Calculated properties

Measurements on La2Zr2O7 (Fd-3m) find a volume of 14.26 Å³/atom (diffraction). With r²SCAN0, we obtain for pyrochlore La2Zr2O7 an average volume per atom of 14.2 Å^3/atom.
As measured, Ba (Im-3m) has a volume of 63.44 Å³/atom (300 K, diffraction). Calculations on body-centered cubic Ba with r²SCAN, at 300 K with vibrations yield an average volume per atom of 66.2 Å^3/atom.
Measurements on Fe2GeO4 (Fd-3m) find a volume of 10.63 Å³/atom (diffraction). With PBE0, we obtain for Fe2GeO4 [Fd-3m] an average volume per atom of 10.7 Å^3/atom.
As measured, Tl2SnS3 (C2/m) has a volume of 27.15 Å³/atom (diffraction). With r²SCAN+D3, we obtain for Tl2SnS3 [C2/m] an average volume per atom of 27.3 Å^3/atom.
Measurements on K2CuNbS4 (Fddd) find a volume of 26.50 Å³/atom (diffraction). With r²SCAN+D3, we obtain for K2CuNbS4 [Fddd] an average volume per atom of 25.5 Å^3/atom.
Measurements on Pd3P2S8 (P-3m1) find a volume of 22.54 Å³/atom (diffraction). With LDA, we obtain for Pd3P2S8 [P-3m1] an average volume per atom of 21.6 Å^3/atom.
Experimentally, ThRh3 (Pm-3m) has a volume of 17.82 Å³/atom (diffraction). Calculations on L12 ThRh3 with RPBE yield an average volume per atom of 17.9 Å^3/atom.
Calculations on TmNi2B2C [I4/mmm] with revPBE+D3 yield an average volume per atom of 10.3 Å^3/atom.
Experiment gives TlAgSe2 (P-31m) a volume of 28.01 Å³/atom (diffraction). Calculations on TlAgSe2 [P-31m] with B3LYP yield an average volume per atom of 61.4 Å^3/atom.
Measurements on CrN (Fm-3m) find a volume of 8.92 Å³/atom (diffraction). With BEEF-vdW, we obtain for rocksalt CrN an average volume per atom of 8.9 Å^3/atom.
In the lab, GaBr3 (P21/c) shows a volume of 32.76 Å³/atom (diffraction). With vdW-DF-cx, we obtain for GaBr3 [P21/c] an average volume per atom of 32.6 Å^3/atom.
Calculations on β-K3AlF6 with r²SCAN yield an average volume per atom of 15.1 Å^3/atom.